Calculated properties

1. PtAl (R-3m): DFT (PBEsol) elastic Debye temperature θ_D 304.3 K
2. ZnZr₂N (#63): DFT (PBEsol) elastic Debye temperature θ_D 464.8 K
3. AgSrAs (#194): r2SCAN meta-GGA elastic Debye temperature θ_D 271.7 K [measured: Debye temperature = 220 K (single crystal, calorimetric, low-temperature Cp/T fit with T^3 and T^5 terms)]
4. monoclinic NaHO (P21/m): HSE06 hybrid DFT elastic Debye temperature θ_D 409.4 K
5. La₂SbTe (#67): DFT (PBEsol) elastic Debye temperature θ_D 220.1 K
6. CaPb₄O₅ (#87): r2SCAN meta-GGA elastic Debye temperature θ_D 215.9 K
7. BiGaMg₂O₆ (#146): DFT (PBEsol) elastic Debye temperature θ_D 526.0 K
8. Mo₅Hf (#65): HSE06 hybrid DFT elastic Debye temperature θ_D 412.9 K